When tellurium substituting for arsenic (Te_As) in tetragonal NaZnAs (P4/nmm) (under +2.25% of biaxial strain in the (001) plane, 25% Te) is calculated with DFT-PBEsol, the calculated widest DOS gap near the Fermi level EF is 0.561 eV and the calculated E_gap (HOMO-LUMO) is 0.000 eV.
We ran DFT-PBE on neutral antisite palladium on the platinum sublattice (Pd_Pt) in orthorhombic Co2PtPd (Cmmm) (32-atom cell) and found that its average outward displacement of the defect's nearest neighbors is 0.002 Å and its largest displacement of a host atom is 0.011 Å.
When orthorhombic In3AlP4 (Pmm2) is calculated with DFT-PBE, the mean atomic volume is 25 Å³/atom.
When a neutral beryllium vacancy (V_Be) (site 1 of 3) in monoclinic MgBe3O4 (Cm) (32-atom cell) is calculated with DFT-PBE, the maximum spin magnetic moment on a single atom is 0.431 μ_B.
We ran r2SCAN+rVV10 on neutral antisite sulfur on the tungsten sublattice (S_W) in hexagonal WMoSe2S2 (P-6m2) (24-atom cell) (remark: doubtful) and found that its calculated widest DOS gap near the Fermi level EF is 0.297 eV. Measurements on WMoSe2S2 (alloy, P63/mmc) find an optical gap of 1.74 eV (nanostructure, UV-Vis absorbance).
When neutral antisite arsenic on the aluminum sublattice (As_Al) (next to 4 As) in trigonal BAl3P2As2 (P3m1) (32-atom cell, from the pure elements) is calculated with DFT (LDA) (remark: doubtful), the energy of formation is 2.2 eV.
When neutral antisite magnesium on the zinc sublattice (Mg_Zn) (site 5 of 5) in trigonal MgZn5O6 (P3m1) (36-atom cell, from the pure elements) is calculated with DFT (r2SCAN), the energy of formation is -2.5 eV.
When CsCl-type SiRu is calculated with DFT-PBE, the calculated band gap Eg is 0.0 eV. When SiRu (P213) is measured, the band gap is 0.26 eV (electrical transport).
When lead substituting for gallium (Pb_Ga) in orthorhombic GaAl (Aem2) (1 in 16) is calculated with optB88-vdW, the D(E) averaged from about 0.4 eV below to about 0.4 eV above EF is 0.272 states/eV per atom.
When the (11-20) trigonal In2AlAs3 surface (P3m1) (6.4 Å film) is calculated with HSEsol, the E_vac − E_VBM is 5.6 eV.
When the (010) monoclinic In3PAsSb surface (Cm) (8.7 Å film) is calculated with DFT-PBEsol, the calculated band gap Eg is 1.0 eV.
We ran PET-MAD-S 1.6 (machine-learned potential) on a neutral silicon vacancy (V_Si) (6-fold site) in hexagonal Pt2Si3 (P63/mmc) (30-atom cell, Si-rich) and found that its energy of formation is 0.7 eV.